Calculated properties

Task: estimate the PBE+U result for MgVFeO4 [Cmcm].
Answer: largest atomic spin magnetic moment 3.720 Bohr magnetons

In experiments on unstrained WS2 (P63/mmc), the highest zone-centre phonon is 438.3 cm⁻¹ (powder, 300 K, infrared reflectance).
Q: What does SevenNet-l3i5+D3(BJ) (machine-learned potential) give for 2H-WS2 [P63/mmc] (-2.25% uniaxial strain along [11-20], other dimensions held) (remark: without LO-TO splitting)?
A: The highest Γ-point phonon frequency is 447 1/cm.

Q: What does PBE give for Pd2Na [P6_3/mmc] (biaxially strained by +2.4% in the (0001) plane)?
A: The density of electronic states g(E) within roughly 0.4 eV on either side of the Fermi level is 0.668 states/eV per atom, the total energy per atom referenced to zero strain is 9.736 meV atom⁻¹ and the average in-plane stress (σxx + σyy)/2 (tensile > 0) is 3.489 GPa.

Task: estimate the MACE-MPA-0 (machine-learned potential) result for fcc titanium.
Answer: elastic stiffness constant C11 122.5 GPa, elastic stiffness constant C12 128.2 GPa and elastic stiffness constant C44 68.63 GPa

Q: What does PW91 give for cubic perovskite yttrium monoaluminate?
A: The me* is 0.47 mₑ.

Task: estimate the PBEsol result for K2PbAs2 [Ibam] (remark: doubtful: it includes the strain energy of another functional's geometry).
Answer: ΔEf -0.2 eV/atom

Q: What does PBEsol give for ZnSiN2 (zinc silicon nitride) [R3m]?
A: The V/N is 10 Å³/atom.

Q: What does PBE give for InCu7O4 [C2/m]?
A: The a-axis lattice constant is 6.415 Å, the b lattice parameter is 6.056 Å, the cell length c is 9.219 Å, the crystallographic density Dx is 5.861 g/cm^3, the mean distance to the closest neighbouring atom is 1.909 Å and the conventional unit-cell parameter β is 99.35 °.

Q: What does MS2 give for AlB3N2P2 [P3m1] (pressure: 1 GPa)?
A: The density of electronic states g(E) within roughly 0.2 eV on either side of the Fermi level is 0.157 states/eV per atom.

Task: estimate the PBE result for W2CoNi [P4/mmm] (on the lattice of Fe2CoNi) (remark: doubtful).
Answer: mean Fermi velocity ⟨vF⟩ 2.763 10⁵ m/s

Q: What does MACE-MPA-0 (machine-learned potential) give for AgInBi2 [P-6m2] (remark: without LO-TO splitting)?
A: The highest Γ-point phonon frequency is 126 1/cm.

Task: estimate the r2SCAN result for Ag5FBr4 [I4/mmm] (pressure: 3 GPa).
Answer: V/N 22 Å³/atom

Task: estimate the PBE result for NiFe2C2 [Pnnm].
Answer: V/N 9 Å³/atom

When unstrained LaAlO3 (pseudocubic perovskite, R-3c) is measured, the density is 6.51 g/cm³ (single crystal, 298 K). When unstrained LaAlO3 (rhombohedral perovskite, R-3c) is measured, a = 5.366, c = 13.109 Å (single crystal, 300 K, hexagonal setting, single-crystal XRD).
Task: estimate the PBEsol result for rhombohedral LaAlO3 [R-3c] (+2% uniaxial strain along [0001]).
Answer: a-axis lattice constant 5.332 Å, cell length c 13.31 Å, crystallographic density Dx 6.503 g/cm^3, mean distance to the closest neighbouring atom 2.021 Å, shortest La–neighbor distance in the first coordination shell 2.478 Å and largest La–ligand distance in the first coordination shell 2.854 Å

Q: What does LDA give for Si2CSn [R3m] (remark: doubtful: it includes the strain energy of another functional's geometry)?
A: The ΔEf is 0.2 eV/atom.

Q: What does PBEsol give for Ruddlesden-Popper distrontium stannate [I4/mmm] (biaxially strained by +2% in the (001) plane)?
A: The V/N is 15 Å³/atom.

When Y2CuO4 (I4/mmm) is measured, a = 3.86, c = 11.72 Å (powder, X-ray diffraction).
Task: estimate the PBEsol result for Y2CuO4 [I4/mmm].
Answer: crystallographic density Dx 5.998 g/cm^3, mean distance to the closest neighbouring atom 2.092 Å, a-axis lattice constant 3.826 Å, cell length c 11.55 Å and mean bond length between the Cu site and its 4 nearest neighbours 1.913 Å

Q: What does PBEsol give for Li2TaVO6 [R-3]?
A: The direction-averaged hole mass mh (harmonic mean) is 1.826 mₑ.

Q: What does PBE+D3(BJ) give for TaReS4 [P-6m2]?
A: The magnetization M is 0.0 Bohr magnetons per atom.

Q: What does EAM (force field) give for CoPtAl5 [Cm] (remark: without LO-TO splitting)?
A: The highest Γ-point phonon frequency is 316 1/cm.

Q: What does PBE give for TiSi3O8 [C2/m]?
A: The a-axis lattice constant is 8.632 Å, the b lattice parameter is 5.560 Å, the cell length c is 4.341 Å, the crystallographic density Dx is 4.147 g/cm^3, the mean distance to the closest neighbouring atom is 1.799 Å and the conventional unit-cell parameter β is 90.84 °.

Task: estimate the PBE+D3(BJ) result for Hf2SSe3 [P3m1].
Answer: ΔEf -1.4 eV/atom

Task: estimate the PBE+D3(BJ) result for BiTaS2Se2 [Cm] (-3% uniaxial deformation along [010]).
Answer: a-axis lattice constant 12.35 Å, b lattice parameter 3.482 Å, cell length c 6.695 Å, crystallographic density Dx 7.144 g/cm^3, mean distance to the closest neighbouring atom 2.544 Å and shortest S–neighbor distance in the first coordination shell 2.344 Å

Task: estimate the PBE result for an isolated sheet of Sn4S3Se (biaxial in-plane strain ε = +2.25%) (remark: doubtful).
Answer: electron affinity 3.3 eV